Simulation summary

Formula & Space group & System & expt. & Theory & Remark & Result \\
\hline
AgAlTe2 & Pmn2_1 & biaxial ε∥ = -1.6%, (100) plane & unstrained AgAlTe2 (I-42d): band gap = 2.3 eV & DFT-HSE06 & - & theoretical smallest direct gap 0.815 eV; strain energy 3.451 meV/atom; direction-averaged in-plane stress σip (positive for tension) -1.113 GPa \\
InNbO4 & C2/m & constrained to the GaNbO4 lattice & - & DFT-PBEsol & - & static relative permittivity 20 \\
KOsF6 & R-3m & - & - & DFT-PBEsol & without LO-TO splitting & maximum zone-center phonon frequency (no LO-TO splitting) 668 cm-1 \\
SnSiO4 & Cmmm & at 15 GPa & - & evGW@r2SCAN & - & theoretical band gap Eg 6.2 eV \\
Sr2Ag2SeTeF2 & P4mm & - & - & DFT-PBEsol & - & bulk modulus K 57 GPa \\
TiNbZn6 & P4/mmm & - & - & TPSS & - & formation energy from the elements -0.2 eV atom⁻¹ \\
In2Al3N2Sb3 & R3m & - & - & PET-OMat-S (machine-learned potential) & - & lowest q = 0 optical phonon frequency ν_opt (minus sign if imaginary) 22.63 cm-1 \\
ordered InSe0.5S0.5 & R3m & - & - & DFT-r2SCAN & - & elastic stiffness coefficient c44 20.83 GPa; Poisson's ratio νH in the Hill approximation 0.298; longitudinal wave velocity of the polycrystalline aggregate 3.650 km s⁻¹; polycrystalline transverse sound velocity 1.958 km s⁻¹; ΘD (elastic) 222.7 K \\
GaSc2Al3N6 & P3m1 & - & - & DFT-PBEsol & - & formation energy from the elements -1.4 eV atom⁻¹ \\
TiVRu2Si4 & P4/mmm & - & - & PET-OMat-S (machine-learned potential) & - & elastic stiffness coefficient c44 48.73 GPa; Poisson's ratio νH in the Hill approximation 0.385; longitudinal wave velocity of the polycrystalline aggregate 6.106 km s⁻¹; polycrystalline transverse sound velocity 2.638 km s⁻¹; ΘD (elastic) 374.9 K \\
Pb3Ge11 & R3m & - & - & PET-OMAD-S (machine-learned potential) & without LO-TO splitting & maximum zone-center phonon frequency (no LO-TO splitting) 262 cm-1 \\
MgSiO3 & C2/m & - & MgSiO3 (phase not stated): formation enthalpy = -370.2 kcal/mol (298 K) & optB88-vdW & - & formation energy from the elements -3.0 eV atom⁻¹ \\
BaSrZnGe & Amm2 & - & - & DFT-PBEsol & doubtful & resistivity ρ at 300 K 222 μΩ·cm \\
RbMgScCl6 & P312 & - & - & r2SCAN+rVV10 & - & formation energy from the elements -2.4 eV atom⁻¹ \\
MgCd2Zn4O7 & Cm & +1% (001) biaxial strain, out-of-plane dimension fixed & - & DFT-HSE06 & - & average nearest-neighbor distance 2.131 angstrom; d_min(O–first shell) 2.083 angstrom; longest center-to-vertex distance in the O coordination polyhedron 2.350 angstrom \\
Cs3AgAuI & I4/mmm & - & - & DFT-HSE06 & - & theoretical band gap Eg 1.1 eV \\
Li3Ag3In2Al4Se12 & I-4 & - & - & DFT-PBEsol & - & mean atomic volume 24 A^3/atom \\
MgTlAsCl6 & P312 & - & - & DFT-HSE06 & - & theoretical band gap Eg 4.0 eV \\
TaNi2Cu & I-4m2 & - & - & DFT-r2SCAN & - & theoretical band gap Eg 0.0 eV \\
Cd2Zn2SSe3 & Amm2 & - & - & DFT-PBEsol & - & theoretical band gap Eg 0.8 eV \\
InGaAlP3 & P3m1 & +1.5% biaxial strain in the (0001) plane & - & DFT-r2SCAN & without LO-TO splitting & maximum zone-center phonon frequency (no LO-TO splitting) 437 cm-1 \\
K2AgSb & Cmcm & - & K2AgSb (C2221): volume = 33.97 Å³/atom (diffraction) & DFT-r2SCAN & - & mean atomic volume 34 A^3/atom \\
AuCuZnAl & F-43m & - & - & DFT-PBEsol & - & lowest q = 0 optical phonon frequency ν_opt (minus sign if imaginary) 100.1 cm-1 \\
SnSi3Ge3C & Cm & - & - & BEEF-vdW & - & mixing energy relative to SnSi6C and SnGe6C in the Cm structure 42.48 meV/atom \\
BaYCuSe3 & Cmcm & - & - & vdW-DF-cx & - & theoretical smallest direct gap 1.284 eV \\
LaMn2AlGaGe & P4mm & - & - & DFT-HSE06 & doubtful: it relaxed to a cell whose proportions differ from the given one's by over 8% & net spin moment 1.5 Bohr magnetons per atom \\
Cs2PbSb2 & Ibam & - & - & DFT (LDA) & doubtful: it includes the strain energy of another functional's geometry & formation energy from the elements -0.3 eV atom⁻¹ \\
VGe2 & I4/mmm & - & - & r2SCAN+SOC & - & mean atomic volume 14 A^3/atom \\
AlBAs2 & R3m & -1% [1-100] uniaxial strain & - & DFT-r2SCAN & - & unit-cell parameter a 3.669 angstrom; c-axis length 18.60 angstrom; D_calc 4.284 g cm⁻³; average nearest-neighbor distance 2.178 angstrom; d_min(As–first shell) 2.076 angstrom; longest center-to-vertex distance in the As coordination polyhedron 2.461 angstrom \\
MgAg2SiTe4 & I-4 & - & - & DFT-PBEsol & - & formation energy from the elements -0.2 eV atom⁻¹ \\
Pd8Ag & I4/mmm & - & - & rev-vdW-DF2 & - & near-Fermi-level density of states (DOS, window half-width ≈ 0.4 eV) 1.623 states/eV per atom \\
HgSbO2I & P2_1/m & - & - & HSE06+D3 & - & average distance from Sb to its 4 nearest neighbors 2.092 angstrom \\